1. CaZnP [C2/m], +3% uniaxial strain along [010]: r2SCAN+rVV10 cell volume per atom 21.1 Å³ per atom
2. γ′-TaCo3, +0.75% biaxial strain in the (001) plane: PET-MAD-S 1.6 (machine-learned potential) cell volume per atom 11.8 Å³ per atom; vs expt.: unstrained TaCo3 (Pm-3m): volume = 12.36 Å³/atom (diffraction)
3. GeSi5C6 [P3m1]: DFT (r2SCAN) cell volume per atom 10.6 Å³ per atom
4. HfTi2Rh2NiAl3 [Amm2]: DFT-PBEsol lowest Γ-point phonon frequency excluding acoustic modes (imaginary reported as negative) 114.0 cm-1
5. cubic CsCaCl3: evGW0@r2SCAN calculated band gap 8.56 eV
6. Zr2ZnIn [I4/mmm]: DFT-PBEsol (remark: without LO-TO splitting) highest Γ-point phonon frequency 214 cm-1
7. CuBTeSe [Cc]: DFT (r2SCAN) ε(0) 10.9
8. CsB3S5 [P1]: hybrid DFT (HSE06) calculated band gap 3.47 eV
9. Hf2Sn [Cmmm]: DFT-PBEsol DOS within ~0.2 eV of EF 0.654 states/eV per atom, GH 54.32 GPa, VRH Young's modulus 141.4 GPa, Poisson's ratio νH in the Hill approximation 0.301, polycrystalline longitudinal sound velocity 3.901 km s⁻¹, polycrystalline transverse sound velocity 2.079 km s⁻¹
10. CaAu2Sn2 [P21/m], on the lattice of BaAu2Sn2: DFT-PBEsol (remark: without LO-TO splitting) highest Γ-point phonon frequency 157 cm-1
11. Ca2SSe [P4/mmm], +0.75% biaxial strain in the (001) plane: BLYP+D3(BJ) calculated band gap 2.40 eV
12. Mg2AgInS4 [I-42m]: DFT (LDA) (remark: doubtful) reciprocal of the direction-averaged inverse hole effective mass 0.494 m_e
13. Hf3SnO8 [P-43m]: hybrid DFT (HSE06) cell volume per atom 11.0 Å³ per atom
14. Na2YBiTe3Se [Pm], +2% biaxial strain in the (010) plane, other dimensions held: DFT (r2SCAN) ε(0) 24.1
15. Sc2S2Se [R-3m]: HSE06+D3 cell volume per atom 22.8 Å³ per atom
16. Cd4Hg2STe5 [P3m1]: DFT (r2SCAN) (remark: without LO-TO splitting) highest Γ-point phonon frequency 261 cm-1